According to HSE06, of the electrons alone, at long wavelengths, monoclinic Na2TiO3 in C2/m, #12 has a refractive index of 1.844 and a birefringence of 0.306.
At the DFT (r2SCAN) level, tetragonal BaHg2CdZn in P4/nmm, #129 shows a formation energy of -0.37 eV/atom.
According to DFT (r2SCAN), h-ScRuSi has a width of the hyperbolic range of photon energy of 0.17 eV, a chroma C* of 6, a lightness L* of 76, a redness a* of 6, a yellowness b* of 1 and a least plasma energy over polarisations of 1.00 eV.
According to DFT (r2SCAN), rhombohedral BiSbTeS2 in R-3m, #166 has an electronic permittivity of 16.88.
At the DFT (r2SCAN) level, orthorhombic cesium octahydridotriborate in Fmm2, #42 shows a volume of 12.0 Å³/atom. In the lab, CsB3H8 (Ama2) shows a volume of 11.91 Å³/atom (diffraction).
At the DFT (r2SCAN) level, La3Tl in Pm-3m shows a formation energy of -0.32 eV/atom.
At the rev-vdW-DF2 level, orthorhombic Hg2PdF4 in Immm, #71 shows a magnetic moment of 0.00 μB/atom.
According to r2SCAN, Reuss's bound at 300 K, trigonal MgTi2CN2 in P-3m1, #164 has a Reuss bulk modulus at 300 K by r2SCAN of 218.6 GPa.